{"compound": "BC2N", "space_group": "P2221, #17", "method": "DFT (PBE)", "calculated min. direct gap [eV]": 2.149}
{"compound": "AuAlS3", "space_group": "Cc, #9", "method": "HSE06@PBE", "calculated min. direct gap [eV]": 1.319}
{"compound": "GeMg2Se3", "space_group": "P-3m1, #164", "system": "(11-20)-oriented surface, 3.9 Å thin film", "method": "HSE06 hybrid DFT", "calculated min. direct gap [eV]": 2.955}
{"compound": "Sr2FeH6", "space_group": "Fm-3m, #225", "method": "DFT (PBEsol)", "calculated min. direct gap [eV]": 1.239}
{"compound": "CdH2O2", "space_group": "P-3m1, #164", "system": "2D sheet, 3 layers thick", "method": "HSE06@PBE", "calculated min. direct gap [eV]": 3.560}
{"compound": "wurtzite CdTe", "system": "(10-10)-oriented surface, 12.1 Å thin film", "method": "AM05", "calculated min. direct gap [eV]": 1.321, "measured": "CdTe (P63mc): band gap 1.47 eV (film, UV-Vis absorption)"}
{"compound": "zinc blende CdS", "system": "(110)-oriented surface, 6.3 Å thin film", "method": "SCAN", "calculated min. direct gap [eV]": 2.055, "measured": "bulk CdS (zincblende, F-43m): band gap 2.4 eV (300 K, direct)"}
{"compound": "HfSSe", "space_group": "P2/m, #10", "system": "2D sheet, 2 layers thick", "method": "DFT-LDA", "calculated min. direct gap [eV]": 0.479}
{"compound": "rock salt BaS", "space_group": "Fm-3m, #225", "system": "(110)-oriented surface, 6.7 Å thin film", "method": "HSE06 hybrid DFT", "calculated min. direct gap [eV]": 2.019, "measured": "bulk BaS (NaCl structure, Fm-3m): smallest direct gap 3.94 eV (2 K, at X)"}
{"compound": "NaInSe2", "space_group": "R-3m, #166", "system": "(11-20)-oriented surface, 5.9 Å thin film", "method": "DFT-LDA", "calculated min. direct gap [eV]": 0.747}
{"compound": "Ca2OsH6", "space_group": "Fm-3m, #225", "system": "(111)-oriented surface, 4.1 Å thin film", "method": "PBE0@PBE", "calculated min. direct gap [eV]": 4.440}
{"compound": "ordered RbCl0.5Br0.5", "space_group": "P4/mmm, #123", "method": "DFT (PBE)", "calculated min. direct gap [eV]": 4.188}
{"compound": "Al2PAs", "space_group": "R3m", "system": "(11-20) surface, 6.0 Å film", "method": "HSE03", "calculated min. direct gap [eV]": 0.813}
{"compound": "HgZnSeTe", "space_group": "P3m1, #156", "system": "(11-20)-oriented surface, 10.8 Å thin film", "method": "HSE03", "calculated min. direct gap [eV]": 1.417}
{"compound": "rock salt SrS", "system": "(110)-oriented surface, 4.2 Å thin film", "method": "HSE06@PBE", "calculated min. direct gap [eV]": 3.550, "measured": "bulk SrS (NaCl structure, Fm-3m): smallest direct gap 4.83 eV (2 K, at X)"}
{"compound": "rock-salt TlBr", "space_group": "Fm-3m", "system": "(001) surface, 16.9 Å film", "method": "r2SCAN+SOC", "calculated min. direct gap [eV]": 2.501, "measured": "bulk TlBr (Pm-3m): smallest direct gap 3.05 eV (optical)"}
{"compound": "rock salt ZnO", "space_group": "Fm-3m, #225", "system": "(001)-oriented surface, 4.3 Å thin film", "method": "PBE+D3(BJ)", "calculated min. direct gap [eV]": 2.241, "measured": "bulk ZnO (P63mc): band gap 3.2 eV (300 K)"}
{"compound": "SiC3", "space_group": "R3m, #160", "system": "(11-20)-oriented surface, 5.6 Å thin film", "method": "PBE+D3(BJ)", "calculated min. direct gap [eV]": 0.495}
{"compound": "Bi2OS2", "space_group": "P4/nmm, #129", "method": "PBE+D3(BJ)", "remark": "doubtful: the k-points may have missed a band edge, or a crossing of bands", "calculated min. direct gap [eV]": 0.994, "measured": "band gap 0.99 eV (tetragonal layered, CeOBiS2 type, powder, diffuse reflectance)"}
{"compound": "GeSiN2O", "space_group": "P21, #4", "method": "PBE0@PBE", "calculated min. direct gap [eV]": 5.913}
{"compound": "cubic InN", "system": "(110)-oriented surface, 7.1 Å thin film", "method": "HSEsol", "calculated min. direct gap [eV]": 1.309, "measured": "bulk InN (zincblende, F-43m): band gap 0.61 eV (direct)"}
{"compound": "anatase HfO2", "method": "RPBE", "calculated min. direct gap [eV]": 4.798, "measured": "HfO2 (phase not stated): smallest direct gap 5.9 eV"}
{"compound": "ordered Sn0.5Si0.5O2", "space_group": "P-421m, #113", "system": "(001)-oriented surface, 11.9 Å thin film", "method": "DFT (PBEsol)", "remark": "doubtful: the gap is so narrow that the bands may be crossed or inverted", "calculated min. direct gap [eV]": 0.073}
{"compound": "In6TeSe2S3", "space_group": "Cm", "system": "sheet, 1 layer", "method": "HSE06 hybrid DFT", "calculated min. direct gap [eV]": 2.390}